Simulation summary

When lanthanum aluminate [C2/m] is calculated with GGA-PBEsol, the mean electronic relative permittivity is 3.756 and the long-wavelength refractive index (mean over directions) is 1.938. Experimentally, LaAlO3 (perovskite, R-3c) has an electronic permittivity of 4.51 (single crystal, FTIR reflectivity with factorized TO-LO fit). Experimentally, LaAlO3 (phase not stated) has a refractive index of 4.98 (at 299792 nm, at 1 THz).